Benchmark for orthorhombic BaVS3 (Cmc21)

### Volume
| source | value | notes |
|---|---|---|
| HSE06+D3 | 21.47 Å³/atom | calculated |
| r2SCAN+rVV10 | 22.4 Å³/atom | calculated |
| DFT (PBEsol) | 20.83 Å³/atom | calculated |
| r2SCAN meta-GGA | 23.34 Å³/atom | calculated |
| SevenNet-0 (machine-learned potential) | 22.47 Å³/atom | calculated |
| MACE-MPA-0 (machine-learned potential) | 22.07 Å³/atom | calculated |
| DFT (PBE) | 22.29 Å³/atom | calculated |
| CHGNet 0.3.0 (machine-learned potential) | 22.29 Å³/atom | calculated |
| experiment | 21.73 Å³/atom | diffraction |